Simulation summary

Pd2Ni6Ge7Si in Pm, -0.5% isotropic strain within the (001) plane
functional: AM05
DOS within ~0.4 eV of EF: 0.317 states/eV per atom

Li2TaNbO6 in R3, -2% isotropic strain within the (0001) plane
functional: SevenNet-0 (machine-learned potential)
strain energy: 5.381 meV atom⁻¹
average in-plane normal stress (+ tensile, − compressive): -4.058 GPa

Te in Pm-3m, initial space group: Pmma
functional: DFT (LDA)
volume: 31.4 Å³ per atom
expt.: Te (P3221): volume = 33.77 Å³/atom (diffraction)

GeSb2S4 in I-4m2
functional: rev-vdW-DF2
remark: doubtful: it includes the strain energy of another functional's geometry
heat of formation: -0.29 eV per atom

TiSn2S4Se2 in P3m1
functional: DFT (PBEsol)
remark: doubtful: it includes the strain energy of another functional's geometry
heat of formation: -0.64 eV per atom

Hf2VN3 in P2/m, +1.2% isotropic strain within the (001) plane
functional: MACE-MPA-0 (machine-learned potential)
strain energy: 3.897 meV atom⁻¹
average in-plane normal stress (+ tensile, − compressive): 4.722 GPa

AuHg in P6_3/mmc
functional: DFT (PBEsol)
remark: without LO-TO splitting
maximum zone-center phonon frequency (no LO-TO splitting): 170 cm-1

YSc4GaN6 in P4mm, on the lattice of YSc4InN6
functional: DFT (PBEsol)
remark: doubtful: the gap is so narrow that the bands may be crossed or inverted
calculated Eg (direct): 0.068 eV

Ba3PtCrO6 in C2/c
functional: PBE+U
volume: 16.2 Å³ per atom

ordered Hf0.75Zr0.25O2 in P-42m, +1% isotropic strain within the (001) plane
functional: PW91
calculated Eg (direct): 4.311 eV

rocksalt SnS in Fm-3m
functional: MACE-MPA-0 (machine-learned potential)
K0: 58 GPa
expt.: SnS (Pnma): bulk modulus = 36.6 GPa (synchrotron powder XRD under pressure)

MnFe2Co4Ni5 in Pmm2, +1.6% (001) biaxial strain, out-of-plane dimension fixed
functional: DFT (PBE)
total magnetic moment per atom: 1.50 μB/atom

GdFeO3-type BaZrS3
functional: PET-OMat-S (machine-learned potential)
volume: 25.4 Å³ per atom

ilmenite-type MgSnO3 in R-3
functional: hybrid DFT (HSE06)
calculated Eg (direct): 4.888 eV

TiSiO4 in I-4
functional: DFT (PBE)
remark: doubtful
orientationally averaged effective hole mass (harmonic average): 1.676 m₀

CsCl-type YZn
functional: DFT (r2SCAN)
volume: 22.6 Å³ per atom
expt.: volume = 22.56 Å³/atom (diffraction)